## Zr$_{3}$O in No. 167
PBEsol results
volume per atom: 17.5 A^3/atom
experiment: volume = 17.83 Å³/atom (diffraction)

## Sc$_{4}$FeCo$_{3}$ in No. 139
PBEsol results
volume per atom: 14.4 A^3/atom

## ordered Hg$_{0.5}$Zn$_{0.5}$SnSb$_{2}$ in No. 40
MACE-MPA-0 (machine-learned potential) results
volume per atom: 34.1 A^3/atom

## Sc$_{3}$Sn$_{5}$ in No. 189
PBEsol results
volume per atom: 23.5 A^3/atom

## NbNi3 in P63/mmc
PBEsol results
volume per atom: 11.9 A^3/atom
experiment: NbNi3 (Pmmn): volume = 12.32 Å³/atom (diffraction)

## La2Mn2O3Se2 in I4/mmm
SevenNet-l3i5 (machine-learned potential) results
remark: not the ground state
volume per atom: 18.5 A^3/atom

## ordered Ba$_{0.75}$Ca$_{0.25}$Te$_{0.75}$Se$_{0.25}$ in No. 38
HSE06 results
volume per atom: 39.2 A^3/atom

## ordered Mg$_{0.25}$Cd$_{0.75}$S$_{0.75}$Se$_{0.25}$ in No. 8
PBEsol results
volume per atom: 25.0 A^3/atom

## NbPd6Sb in P4/mmm
r2SCAN results
volume per atom: 15.8 A^3/atom

## UNi$_{4}$Pt in No. 160
MACE-MPA-0 (machine-learned potential) results
volume per atom: 14.3 A^3/atom

## AuZn$_{5}$ in No. 11
r²SCAN+D3(BJ) results
volume per atom: 14.5 A^3/atom

## NiAsO4 in I41md
PBEsol results
volume per atom: 9.2 A^3/atom

## BeZnCuGaS$_{4}$ in No. 82
r2SCAN results
volume per atom: 17.8 A^3/atom

## CsRbInBiI$_{6}$ in No. 216
PET-OMat-S (machine-learned potential) results
volume per atom: 51.9 A^3/atom

## Ga$_{7}$N$_{3}$Sb$_{2}$As$_{2}$ in No. 1
PBEsol results
volume per atom: 18.1 A^3/atom

## ordered Sn$_{2}$CdTe$_{2.5}$S$_{0.5}$ in No. 65
r²SCAN+SOC results
volume per atom: 30.2 A^3/atom